Calculated properties

Formula; Symmetry; Case; measured; Method; Remark; Result
wolframite-type NbScO4; -; -; optical gap 4.8 eV (from a fit with excitons, not a Tauc plot, at room temperature, by diffuse reflectance, on a powder); r2SCAN+SOC; -; "calculated widest gap near the Fermi level 3.994 eV; calculated gap between filled and empty levels 3.994 eV"
Al3Ga2Zr; -; film with its surfaces parallel to the (001) planes, ~12 Å thick, indexed on the ordered crystal's axes; -; HSE; -; calculated band gap 0.00 eV
trigonal GaRbPH; P3m1, #156; (11-20) surface plane, 3.9 Å thin film; -; r²SCAN; -; surface energy 0.39 J/m²
tetragonal TiCu2Rb2S4; P42/mcm, #132; Zn dopant on a Cu site, 1/8 substitution; -; GGA-PBEsol; doubtful: the moment doesn't fit the electron count, so bands are partly filled on this k-mesh; "net spin moment of the cell 0.778 μB; largest spin moment on one atom 0.218 μB"